First-principles data

ordered CuIn0.5Ga0.5SeS (space group Fmm2), -2.25% strain along [010], no Poisson relaxation by r²SCAN+D3(BJ)-ATM → calculated band gap 0.4 eV [observed: CuIn0.5Ga0.5SeS (alloy, I-42d): band gap = 1.56 eV (nanostructure, 295 K, optical absorption)]
Ag2CdSiS4 (space group Pmn21), +1.2% biaxial strain in the (010) plane by HSE06 → calculated band gap 2.2 eV [observed: unstrained Ag2CdSiS4 (Pmn21): band gap = 2.56 eV (powder, diffuse reflectance)]
sodium cyanide (space group Cc) by GW (G₀W₀@r²SCAN) → calculated band gap 9.1 eV
Ga2Al3P4As (space group Imm2) by LDA → calculated band gap 1.4 eV
intermetallic SrPtZn (space group P63/mmc) by HSE12 → calculated band gap 0.0 eV
TiTeH2 (space group Cm) by HISS+SOC → calculated band gap 0.0 eV
ordered Mg0.8Hg0.2S0.2Te0.8 (space group R3m) by HSE06 → calculated band gap 1.5 eV
LuScGe2O7 (space group C2) by TASK → calculated band gap 6.1 eV
In6AlSb7 (space group I-4m2) by HSE06 → calculated band gap 0.5 eV
titanium tantalum carbide (TiTaC) (space group P21/m) by PBEsol+DMFT → calculated band gap 0.0 eV
B7NAs6 (space group R3) by SCAN0 → calculated band gap 3.1 eV
Hf2ZrSeS5 (space group Cm) by evGW0@PBEsol → calculated band gap 1.7 eV